Calculated properties

tetragonal Li5GaN2Te (No. 123) / HSE06 / theoretical energy band gap: 1.36 eV
hexagonal Er-Nb compound ErNb (No. 187) / PET-OMat-S (machine-learned potential) (remark: without LO-TO splitting) / ω_max(Γ): 137 cm^-1
monoclinic yttrium gallium aluminum nitride YGa3Al2N6 (No. 8) / rev-vdW-DF2 / average volume per atom: 12.3 Å³/atom
trigonal GaBP2 (No. 156) / PBEsol (remark: doubtful) / low-frequency dielectric constant: 11.2
Cr3SnN (R-3m), -3% biaxial strain in the (11-20) plane, other dimensions held / PBE / total magnetic moment per atom: 0.00 μB per atom
cubic strontium manganese tungsten oxide Sr2MnWO6 (No. 225), using the Sr2CuWO6 cell parameters / PBEsol / total magnetic moment per atom: 0.36 μB per atom
orthorhombic Ca-Zn-Cu compound CaZn2Cu3 (No. 65), +3% [100] uniaxial strain, lateral dimensions fixed / revPBE (remark: doubtful: the k-mesh, or the interpolation on it, may be too coarse) / near-Fermi-level density of states (DOS, window half-width ≈ 0.2 eV): 0.450 states/eV per atom
monoclinic Mg3ZnCd2S3Se3 (No. 8) / r2SCAN / electron effective mass m*: 0.19 m_0
In2Al2As2SbP (P1), P1 order with 67% unlike pairs / PBE / average volume per atom: 27.1 Å³/atom
PbHgO2 (Pmma) / revPBE (remark: doubtful: it relaxed to a cell whose proportions differ from the given one's by over 8%) / average volume per atom: 17.0 Å³/atom
monoclinic SiGe5N8 (No. 6), +2.4% axial strain in the [010] direction / PBE / tension-positive uniaxial stress: 8.399 GPa
rhombohedral indium triphosphide (No. 166) / r2SCAN / average volume per atom: 20.4 Å³/atom [observed: volume = 19.79 Å³/atom (diffraction)]